Simulation summary

Q: What does GGA-PBEsol give for Ga3In2N3Sb2 (R3m, no. 160)?
A: The volume is 18.0 Å³/atom.

Q: What does PET-OMat-S (machine-learned potential) give for Ru7Ag (Fmm2)?
A: The lowest optical phonon at the zone centre (negative if imaginary) is 104.4 cm⁻¹.

Task: estimate the PBE0 result for AgLi2AsI6 (R-3, no. 148).
Answer: volume 31.9 Å³/atom

Q: What does LDA+SOC give for AuBe5-type Ni5U (biaxially strained by +1.5% in the (111) plane)?
A: The volume is 12.2 Å³/atom.

Task: estimate the GGA-PBEsol result for CdZn5SSe5 (P3m1) (-0.8% uniaxial strain along [11-20]).
Answer: hole mass (harmonic mean over directions) 0.278 m_e, energy relative to the unstrained cell 0.380 meV/atom and uniaxial stress, positive in tension -0.579 GPa

Task: estimate the r²SCAN result for Pb3CdSe2Te2 (R3m, no. 160).
Answer: hole mass (harmonic mean over directions) 0.303 m_e

Q: What does mBEEF give for La2Pd (Pnma)?
A: The volume is 28.6 Å³/atom.

Q: What does r²SCAN give for Pb6S2SeTe3 (Pmmm)?
A: The calculated band gap is 0.32 eV.

Q: What does r²SCAN give for Al3Ti9C2N (P-3m1, no. 164) (biaxially strained by -1.2% in the (10-10) plane)?
A: The lattice constant c is 7.106 Å, the density is 4.310 g/cm³, the mean distance to the nearest neighbour is 2.229 Å, the shortest distance from N to its first shell of neighbours is 2.047 Å, the longest distance from N to its first shell of neighbours is 2.073 Å and the strain normal to the (10-10) plane is 1.053 %.

Task: estimate the MACE-MPA-0 (machine-learned potential) result for Al2In2SeS3 (C2/m, no. 12) (ordered C2/m structure with 60% unlike-atom pairs).
Answer: volume 28.1 Å³/atom

Q: What does HSE give for Ga2InBSb4 (R3m, no. 160)?
A: The volume is 27.5 Å³/atom.

Task: estimate the GGA-PBEsol result for ordered Al0.25Ga0.75N (Pmm2, no. 25).
Answer: calculated smallest direct gap 2.226 eV
In experiments on Al0.25Ga0.75N (alloy, P63mc), the band gap is 3.95 eV (film, 106 nm, 300 K, spectroscopic ellipsometry).

Q: What does r²SCAN give for SnLu2O (P4/nmm, no. 129) (+4.5% uniaxial strain parallel to [110])?
A: The density of states within about 0.2 eV of the Fermi level is 0.120 states/eV per atom, the energy relative to the unstrained cell is 23.48 meV/atom and the uniaxial stress, positive in tension is 8.159 GPa.

Task: estimate the DFT-LDA result for Nb3In (Pm-3n) (+2% biaxial strain in the (001) plane, other dimensions held).
Answer: density of states within about 0.2 eV of the Fermi level 1.680 states/eV per atom

Task: estimate the PBEsol+D3(BJ) result for BeHg2Te3 (P-3m1, no. 164).
Answer: density of states within about 0.2 eV of the Fermi level 0.466 states/eV per atom

Q: What does r²SCAN give for NiCoSi (Pnma, no. 62)?
A: The lattice constant a is 4.930 Å, the lattice constant b is 3.650 Å, the lattice constant c is 6.987 Å, the density is 7.699 g/cm³, the mean distance to the nearest neighbour is 2.285 Å and the shortest distance from Co to its first shell of neighbours is 2.296 Å.
As measured, it has a = 4.964 Å (powder, Guinier X-ray diffraction, on the paper's own axes).